Benchmark for C10H7Br2NO3S (P-1)

Volume. Calculations give 12.91 Å³/atom with HSE06+D3, 12.35 Å³/atom with rVV10, 12.25 Å³/atom with r2SCAN+rVV10 and 12.44 Å³/atom with r2SCAN+D3(BJ). In the lab it is 13.14 Å³/atom (293 K, diffraction).